Calculated properties

C12H8AgN5Se3 (C2); HSE06+D3(BJ); calculated smallest valence-to-conduction band gap at the same k-point: 1.321 eV; hole effective mass (harmonic mean over directions): 0.710 m0
NbLi3S2Se2 (Cmm2), under biaxial strain of -1.6% in the (100) plane; DFT (PBEsol); cell volume per atom: 28 Å^3/atom
Co2NbMg (Fm-3m); MS1; cell volume per atom: 14 Å^3/atom
tetragonal HfSrO3 (I4/mcm); DFT-LDA; cell volume per atom: 13 Å^3/atom
SnTi3 (Pm-3m); vdW-DF-C09; ΔHf: -0.3 eV/atom
CdSn3S4 (Pm-3m), under biaxial strain of -1.6% in the (001) plane; r2SCAN meta-GGA; density ρ: 5.433 g cm⁻³; nearest-neighbor distance averaged over all atoms: 2.815 angstrom; shortest Sn–X distance (X in the first shell): 2.815 angstrom; longest Sn–X distance (X = first-shell neighbor): 2.877 angstrom; relative change in the (001) interplanar spacing: 0.567 %
SnZnMg (P6_3/mmc); r2SCAN+SOC; density of electronic states g(E) within roughly 0.2 eV on either side of the Fermi level: 0.314 states/eV per atom
Mo3Ti3CN5 (P3m1); OFR2; density of electronic states g(E) within roughly 0.4 eV on either side of the Fermi level: 0.502 states/eV per atom
Co3Ir3WTa (Amm2), at 5 GPa; HSE06 hybrid DFT; density of electronic states g(E) within roughly 0.2 eV on either side of the Fermi level: 0.156 states/eV per atom; spin polarisation near the Fermi level: 23.67 %; maximum local spin moment: 1.774 μ_B
Se (C2/c), under biaxial strain of +0.5% in the (001) plane; rev-vdW-DF2; hole effective mass (harmonic mean over directions): 0.939 m0; E(ε) − E(0): 0.088 meV atom⁻¹; direction-averaged in-plane stress σip (positive for tension): 0.153 GPa; vs experimental value: unstrained Se (trigonal, P3121): hole mass 1.4 m_e (density-of-states)
Na4HF3 (Pm-3m); GW (G₀W₀@r2SCAN); calculated band-gap energy: 9.2 eV
Nb2S3Te, 2D sheet; HSEsol (remark: doubtful); E_vac − EF: 6.0 eV
Re2Nb2S7Te (Pm), uniaxial strain ∥ [010]: +0.5%; rVV10; calculated band-gap energy: 0.4 eV
AgRbSiH6 (P312); HSE06 hybrid DFT; cell volume per atom: 14 Å^3/atom
Ta4Rh (I4/m), -3% biaxial strain in the (001) plane; r2SCAN meta-GGA; lattice parameter a: 6.967 angstrom; c: 3.439 angstrom; density ρ: 16.45 g cm⁻³; nearest-neighbor distance averaged over all atoms: 2.787 angstrom; shortest Ta–X distance (X in the first shell): 2.787 angstrom; longest Ta–X distance (X = first-shell neighbor): 2.800 angstrom
La8As4Sb3P (I4/mmm), uniaxial strain ∥ [001]: +3%; DFT (PBEsol); E(ε) − E(0): 11.24 meV atom⁻¹; stress along the uniaxial loading direction (positive for tension): 3.844 GPa
Hg4SnSe2Te3 (R3m); DFT (PBEsol); density ρ: 9.325 g cm⁻³; nearest-neighbor distance averaged over all atoms: 2.920 angstrom; lattice parameter a: 4.177 angstrom; c: 51.70 angstrom; mean distance between the mercury site and the 6 closest atoms: 2.950 angstrom
Mg2SiS4 (P-3m1); MACE-MPA-0 (machine-learned potential); ΔHf: -1.1 eV/atom
FeMnK2C6N6 (Fm-3m); DFT (PBEsol) (remark: without LO-TO splitting); highest optical phonon frequency at Γ: 2143 cm⁻¹
CuPd6Fe (P4/mmm); EAM (force field) (remark: without LO-TO splitting); highest optical phonon frequency at Γ: 226 cm⁻¹
NbTa3K4O12 (Im-3m), under biaxial strain of -1% in the (111) plane; MACE-MPA-0 (machine-learned potential); E(ε) − E(0): 2.645 meV atom⁻¹; direction-averaged in-plane stress σip (positive for tension): -3.248 GPa
C12H10Cl2CdN2O4 (P-1); rVV10; Hill shear modulus: 7.07 GPa; Young's modulus (Voigt–Reuss–Hill average): 18.96 GPa; ν (Hill average): 0.340
In2AlPdRh2Zr3 (Amm2), +2% equibiaxial strain in (001), other strain components zero; HSE06 hybrid DFT; density of electronic states g(E) within roughly 0.2 eV on either side of the Fermi level: 0.413 states/eV per atom; E(ε) − E(0): 12.84 meV atom⁻¹; direction-averaged in-plane stress σip (positive for tension): 5.303 GPa
27H-SiC (P3m1), +1% uniaxial strain along [11-20]; r2SCAN+D4; cell volume per atom: 10 Å^3/atom; vs experimental value: unstrained SiC (R3m): volume 10.33 Å³/atom (diffraction)
PdFeZr2 (P4/mmm), parallel spin alignment; HSE06 hybrid DFT; calculated band-gap energy: 0.0 eV
Au3CoZr2 (P4mm), at the lattice parameters of Zr2PdAu3; DFT (PBEsol); magnetic moment per atom: 0.1 Bohr magnetons per atom
ZrPtS3Se (Cm), on the lattice of ZrSnS3Se; HSE06+D3(BJ); calculated smallest valence-to-conduction band gap at the same k-point: 1.348 eV
AgLaN (P4/nmm); r2SCAN meta-GGA; density ρ: 6.152 g cm⁻³; nearest-neighbor distance averaged over all atoms: 2.547 angstrom; lattice parameter a: 4.110 angstrom; c: 8.335 angstrom; mean distance between the nitrogen site and the 4 closest atoms: 2.349 angstrom
SrRaSTe (P2/m), Pm site ordering, fraction of unlike pairs = 67%; DFT (PBEsol); relative energy E_rel (reference: R3m ordering): 39.30 meV atom⁻¹
Pt6ZnMg (Fm-3m), -2.4% equibiaxial strain in (111), other strain components zero; HISS; density of electronic states g(E) within roughly 0.2 eV on either side of the Fermi level: 0.560 states/eV per atom; E(ε) − E(0): 31.43 meV atom⁻¹; direction-averaged in-plane stress σip (positive for tension): -15.53 GPa
C15 NbCo2 (Fd-3m); HSE06 hybrid DFT; cell volume per atom: 12 Å^3/atom; vs experimental value: volume 12.95 Å³/atom (diffraction)
Sn4Mg3GeO8 (Pm), at 1.5 GPa; HSE06 hybrid DFT; calculated smallest valence-to-conduction band gap at the same k-point: 1.330 eV